Calculated properties

According to GGA-PBEsol, CrB-type BTa has a volume per atom of 11.1 Å³ per atom. Experimentally, BTa (Cmcm) has a volume of 11.21 Å³/atom (diffraction).